PBEsol predicts that BAl3P2As2 (space group Cmm2) has an incompressibility of 91 GPa.
SevenNet-l3i5 (machine-learned potential) gives Ga3B3As4P2 (space group P3m1) a frequency of the lowest Γ-point optical mode (negative values denote imaginary frequencies) of 41.76 1/cm.
LDA gives Ni5PdPtMn (space group P4/mmm) a near-Fermi-level density of states (DOS, window half-width ≈ 0.2 eV) of 1.576 states/eV per atom, a near-EF spin polarization of -6.24 % and a max. atomic spin moment ms of 2.581 μB.
AM05 gives Cd4S2SeTe (space group P3m1) (-3% uniaxial deformation along [0001], cell otherwise fixed) a ΔE vs. the undeformed cell of 6.579 meV atom⁻¹ and a σ_uniaxial (tensile > 0) of -2.453 GPa.
PBEsol gives GeSnC (space group P2/c) a total energy with respect to the I41md-ordered phase of -91.54 meV atom⁻¹.
HSE06 gives SnNi4Sb (space group P4mm) (remark: without LO-TO splitting) a highest-frequency Γ mode without LO–TO splitting of 243 1/cm.
r2SCAN gives Hf6MoCo5 (space group Immm) a formation energy from the elements of -0.4 eV per atom.
HSE06 predicts that AgLi2F3 (space group P-3m1) has a formation energy from the elements of -2.4 eV per atom.
HSE06 predicts that Ir5Ni3 (space group I-4m2) (-0.8% biaxial strain in the (001) plane) has a near-Fermi-level density of states (DOS, window half-width ≈ 0.2 eV) of 0.948 states/eV per atom, a ΔE vs. the undeformed cell of 2.396 meV atom⁻¹ and a direction-averaged in-plane stress σip (positive for tension) of -4.031 GPa.
PBEsol gives Sn5S2SeTe2 (space group R-3m) a volume per atom of 27 Å^3/atom.
r2SCAN predicts that MoRuNb2 (space group P4/mmm) has a crystal density of 9.788 g/cm3, an average nearest-neighbor distance of 2.758 Å, a unit cell dimension a of 3.192 Å, a lattice parameter c of 6.376 Å and an average Ru-site bond length (8 nearest neighbors) of 2.773 Å.
TASK gives WNbS2Se2 (space group Pm) a near-Fermi-level density of states (DOS, window half-width ≈ 0.4 eV) of 0.319 states/eV per atom.
SevenNet-0 (machine-learned potential) predicts that Ba3In2O5Se (space group P4/mmm) has an incompressibility of 66 GPa.
r2SCAN gives NaHF2 (space group R-3m) a volume per atom of 11 Å^3/atom. In the lab, it shows a volume of 11.98 Å³/atom (diffraction).
PET-MAD-S 1.6 (machine-learned potential) predicts that PtLiBa (space group P4/nmm) has a single-crystal elastic constant C44 of 20.87 GPa, a Poisson's ratio (Voigt–Reuss–Hill average) of 0.310, a longitudinal sound velocity vl (polycrystalline) of 2.779 km s⁻¹, a polycrystalline transverse sound velocity of 1.457 km s⁻¹ and a Debye temperature ΘD from the average sound velocity of 166.8 K.
r2SCAN gives W3CrC2N2 (space group P-6m2) a calculated energy gap of 0.0 eV.